First-principles data

Crystal, Symmetry, Case, experiment, Functional, Remark, Result
rock-salt CsH, -, -, volume 32.40 Å³/atom (diffraction), PET-OMAD-S (machine-learned potential), -, volume 31 A^3/atom
D022 Al3Ti, I4/mmm, "+1.6% strain along the [001] axis, no transverse cell relaxation", -, PET-MAD-S 1.6 (machine-learned potential), without LO-TO splitting, maximum zone-center phonon frequency (no LO-TO splitting) 343 1/cm
Ta2W, P-3m1, -, -, DFT (r2SCAN), -, D(E) averaged from about 0.2 eV below to about 0.2 eV above EF 0.924 states/eV per atom; mean carrier speed at the Fermi energy 4.760 10⁵ m/s; intraband plasma frequency ωp (isotropic average) 6.816 eV; Drude ħω_p (ab-plane component) 6.947 eV; Drude plasma energy ħω_p along the c axis 6.547 eV; ρ0λ averaged over transport directions 6.483 10⁻¹⁶ Ω m²
Al, Fm-3m, +0.5% biaxial strain in the (110) plane, "unstrained Al (fcc, Fm-3m): density 2.7 g/cm³", DFT-PBEsol, "doubtful: the k-mesh, or the interpolation on it, may be too coarse", mass density 2.757 g/cm3; mean nearest-neighbour distance 2.825 angstrom; shortest Al nearest-neighbour distance 2.825 angstrom; maximum first-shell Al–neighbour separation r_max 2.852 angstrom; εzz (z normal to the (110) plane) -0.470 %
Mo5Pt2Ta, P-4m2, -, -, DFT-PBEsol, -, lowest zone-center optical phonon frequency (negative if imaginary) 62.33 1/cm
Al2ScInN4, R-3m, -, -, PET-MAD-S 1.6 (machine-learned potential), -, G_Hill 151.8 GPa; VRH-averaged elastic modulus E 372.2 GPa; C11 450.6 GPa; C12 133.5 GPa; C13 89.50 GPa; C33 511.0 GPa
NaCl-type MgSe, -, -, "MgSe (zinc blende, F-43m): band gap 4.05 eV (300 K)", GW (G0W0@PBE), -, calculated Eg 2.9 eV
Ga2IrLi, Fm-3m, -, -, DFT (LDA), -, C44 91.08 GPa; polycrystalline Poisson's ratio ν (Hill average) 0.368
Al2NiRh, P4/mmm, -, -, DFT-PBEsol, -, bulk modulus B 190 GPa
Al3InN4, Cm, -, -, DFT-PBEsol, -, bulk modulus B 181 GPa
TiAgAl, I4mm, -, -, DFT-PBEsol, -, lowest zone-center optical phonon frequency (negative if imaginary) 133.7 1/cm; 300 K lattice-scattering resistivity in the basal plane 13.76 uOhm cm; ρph(300 K) along c 17.24 uOhm cm; λep 0.172; electron mean free path (EMFP) at 300 K 11.36 nm
CaCu2, I4/mmm, -, -, DFT-PBE, -, D(E) averaged from about 0.2 eV below to about 0.2 eV above EF 0.419 states/eV per atom; mean carrier speed at the Fermi energy 5.878 10⁵ m/s
Cu3Au-type Pt3Sc, -, -, -, SCAN, -, D(E) averaged from about 0.2 eV below to about 0.2 eV above EF 0.599 states/eV per atom; mean carrier speed at the Fermi energy 4.293 10⁵ m/s
Al3Rh4Zn, Im-3m, -, -, DFT-PBEsol, -, bulk modulus B 212 GPa
B3 AlAs, -, (110) in-plane biaxial strain of +1.5%, unstrained AlAs (F-43m): band gap 2.16 eV, HSE03, -, calculated Eg 1.8 eV
AgCu2Sn, P-6m2, -, -, DFT-PBEsol, -, ρ0λ along c 8.013 10⁻¹⁶ Ω m²